First-principles data

SrCaCd4O6 (C2); GGA-PBEsol (remark: doubtful); mean high-frequency relative permittivity: 5.567; mean long-wavelength refractive index: 2.360
Sc2HfInC (P4/mmm), under uniaxial strain of +1.5% in the [110] direction; LDA+SOC; near-Fermi-level density of states (DOS, window half-width ≈ 0.2 eV): 0.430 states/eV per atom
CuO (P42/mmc), -0.8% uniaxial strain along [100]; GGA-PBEsol; V/N: 11 Å³/atom; vs observed: unstrained CuO (C2/c): volume 10.13 Å³/atom (diffraction)
BaSrYAsO6 (F-43m); QSGW; theoretical bandgap energy: 7.1 eV
YScCdAg (F-43m); GGA-PBEsol; incompressibility: 75 GPa
LaRhBiO6 (P312); r²SCAN; D_calc: 6.964 g/cm3; mean nearest-neighbour distance: 2.047 Å; unit cell dimension a: 5.404 Å; c-axis length: 5.156 Å; average Rh-site bond length (6 nearest neighbors): 1.978 Å
PtNi (R-3m); GGA-PBEsol; lowest zone-center optical phonon frequency (negative if imaginary): 134.9 cm-1
Ca2PdNiZn (Imm2); r²SCAN; unit cell dimension a: 4.183 Å; lattice parameter b: 8.742 Å; c-axis length: 5.494 Å; D_calc: 5.136 g/cm3; mean nearest-neighbour distance: 2.684 Å; shortest bond length from Pd to its first coordination sphere: 2.602 Å
Cs2ZnH4 (I4/mmm); HSE; theoretical direct band gap: 2.820 eV
Ca2AlVO6 (Fm-3m); PET-MAD-S 1.6 (machine-learned potential); polycrystalline P-wave velocity: 9.358 km s⁻¹; aggregate shear-wave velocity V_S: 5.472 km s⁻¹; elastic Debye temperature θ_D: 829.1 K
monoclinic aluminum orthoniobate; GGA-PBEsol; formation energy from the elements: -2.9 eV atom⁻¹
Sc4Te3SeS3 (C2); PET-OMAD-S+D3(BJ) (machine-learned potential); V/N: 22 Å³/atom